DFT-r2SCAN run on Nb₃V (space group Cmcm), -3% strain along [001], no Poisson relaxation finished: calculated band-gap energy = 0.0 eV
DFT-PBEsol run on InGa4N2As3 (space group R3m) finished: V/N = 19 Å³ per atom
DFT (LDA) run on Br₂H₄O₂Sr (space group C2/m) (remark: doubtful: it includes the strain energy of another functional's geometry) finished: heat of formation = -1.6 eV per atom [experiment: Br2H4O2Sr (phase not stated): formation enthalpy -1330 kJ/mol, or -1.53 eV/atom (single crystal)]
r²SCAN0 run on Br₂Cl₄HfRb₂ (space group C2/m), fixed Cs₂HfCl₄Br₂ cell finished: calculated Eg (direct) = 6.116 eV
GAM run on Cl₄P₃SbZn₄ (space group Cm) (remark: doubtful: it includes the strain energy of another functional's geometry) finished: heat of formation = -0.6 eV per atom
DFT-r2SCAN run on MgMnSTe (space group P4/mmm) (remark: not the ground state) finished: electronic density of states near the Fermi level (within about 0.2 eV) = 0.078 states/eV per atom, spin polarization near the Fermi level = 20.89 %, max. atomic spin moment ms = 4.336 μB
DFT-PBEsol run on Ag₂Cl₃Li (space group Fmmm) (remark: doubtful: it relaxed to a cell whose proportions differ from the given one's by over 8%) finished: median optical transition energy = 7.484 eV
DFT-r2SCAN run on TiZrCN (space group P4mm) (remark: doubtful: two programs disagree under PBEsol) finished: reflectance (589 nm) = 33.28 %, imaginary part of the refractive index at 589 nm = 1.712
DFT-PBEsol run on La₂O₉ScY₃ (space group P3m1) (remark: doubtful) finished: hole effective mass mh* harmonically averaged over directions = 2.543 mₑ
TASK run on CaPb₂Te₃ (space group Immm) finished: hole effective mass mh* harmonically averaged over directions = 0.202 mₑ
DFT-r2SCAN run on PuRu₂ (space group Fd3̄m) (remark: doubtful) finished: softest optical mode frequency at q = 0 (negative if unstable) = 85.03 cm⁻¹
rev-vdW-DF2 run on S₂Ta (space group R3̄m), at a pressure of 6 GPa finished: electronic density of states near the Fermi level (within about 0.2 eV) = 0.460 states/eV per atom, average band velocity magnitude at EF = 5.681 10⁵ m/s
DFT-HSE06 run on Au₂ScZn (space group Fm3̄m) finished: heat of formation = -0.6 eV per atom
DFT-PBEsol run on B₂FeMo₂ (space group P4/mbm), +2.4% biaxial strain parallel to (110) finished: magnetic moment per atom = 0.4 μB/atom
DFT-HSE06 run on Cu₂Se₅Sr₂Zr (space group C2/m), +1.5% [010] uniaxial strain finished: calculated band-gap energy = 0.7 eV
PET-OMat-S (machine-learned potential) run on AgLaPt₄ (space group F4̄3m) finished: bulk modulus K = 148 GPa
DFT-r2SCAN run on NiCu (space group Pm-3m) (remark: doubtful: the cell is unstable against strain in DFT) finished: elastic stiffness c11 = 174.0 GPa, elastic stiffness c12 = 199.5 GPa, elastic stiffness c44 = 128.6 GPa
DFT-PBEsol run on Mo₅Pd (space group Cmmm), fixed Nb₅Pd cell finished: electronic density of states near the Fermi level (within about 0.2 eV) = 1.050 states/eV per atom
DFT-PBEsol run on Cl₆Rb₂Sn (space group Fm3̄m), fixed K₂SnCl₆ cell finished: calculated Eg (direct) = 2.348 eV [experiment: unstrained Cl6Rb2Sn (Fm-3m): optical gap 4.42 eV (powder, diffuse reflectance)]
vdW-DF3-opt1 run on ScPtCuTl (space group F-43m) finished: V/N = 17 Å³ per atom
DFT-r2SCAN run on PtW₃ (space group Pm3̄n), (001) plane strained biaxially by +2%, remaining dimensions unchanged finished: electronic density of states near the Fermi level (within about 0.2 eV) = 0.916 states/eV per atom, strain energy per atom = 28.64 meV per atom, mean in-plane normal stress in the tension-positive convention = 13.89 GPa
v2-sregTM run on Ni2ZrTi (space group C2/m), at 5 GPa finished: electronic density of states near the Fermi level (within about 0.2 eV) = 0.610 states/eV per atom
DFT-r2SCAN run on KAgC2N2 (space group R-3m), -1% uniaxial strain along [1-100] finished: calculated band-gap energy = 3.6 eV
DFT-PBEsol run on AlInTe₆Zn₃ (space group R3) finished: heat of formation = -0.4 eV per atom
GLLB-SC run on CuS₂Sc (space group R3̄m) finished: hole effective mass mh* harmonically averaged over directions = 0.554 mₑ
DFT-r2SCAN run on Co₂FePb (space group Fm3̄m), fixed FeCo₂Ga cell finished: electronic density of states near the Fermi level (within about 0.2 eV) = 0.677 states/eV per atom, average band velocity magnitude at EF = 3.067 10⁵ m/s, spin polarization near the Fermi level = -61.02 %, GH = 107.6 GPa, Young's modulus (Voigt–Reuss–Hill average) = 294.8 GPa, elastic stiffness c11 = 451.9 GPa
HSE06+BSE run on MnRe2O8 (space group P-3m1), +1.5% biaxial strain in the (0001) plane (remark: not the ground state) finished: binding energy of the lowest zero-momentum exciton = 1.287 eV, lowest optically allowed excitonic transition energy = 2.877 eV, refractive index at λ = 589 nm from the Bethe–Salpeter equation = 2.053
LAK run on 211 MAX phase AlCNb₂ finished: electronic density of states near the Fermi level (within about 0.2 eV) = 0.352 states/eV per atom
vdW-DF run on CoIr₄Zr₅ (space group P4/mmm) finished: electronic density of states near the Fermi level (within about 0.2 eV) = 0.875 states/eV per atom, spin polarization near the Fermi level = -2.73 %, max. atomic spin moment ms = 0.647 μB
DFT-r2SCAN run on KS₂Y (space group R3̄m), fixed KLaS₂ cell finished: conduction-band effective mass = 0.71 mₑ
DFT-PBEsol run on Ag₃AsO₄ (space group R3c), +1% strain along [112̄0], no Poisson relaxation (remark: doubtful: the gap is so narrow that the bands may be crossed or inverted) finished: calculated band-gap energy = 0.1 eV [experiment: unstrained Ag3AsO4 (P-43n): band gap 1.6 eV (powder)]
TPSS run on In₂MnO₆Sn (space group R3), +3% biaxial strain parallel to (101̄0) finished: electronic density of states near the Fermi level (within about 0.2 eV) = 0.182 states/eV per atom, spin polarization near the Fermi level = 95.69 %, max. atomic spin moment ms = 4.429 μB